Crystal; Space group; Functional; Volume per atom [Å³/atom]; lab value
orthorhombic AlInN2; Pna2_1; r²SCAN; 13; -
cubic Hf2InTc; Fm-3m; r²SCAN; 19; -
Ge2Te3; P-31m; r2SCAN+rVV10; 30; -
ZrZn2Sn; P42/mmc; r²SCAN; 18; -
hexagonal AlBaGe; P-6m2; r²SCAN; 28; -
orthorhombic Ni3RuSi2; Pmc2_1; r²SCAN; 11; -
tetragonal Co8Mn; I4/mmm; r²SCAN; 11; -
rhombohedral AlGeTe3; R-3; r2SCAN+rVV10; 30; -
tetragonal GeNiO6Te; P4_2nm; r2SCAN+U; 10; -
skippenite (Bi2Se2Te); R-3m; r2SCAN+D4; 31; volume = 29.43 Å³/atom (diffraction)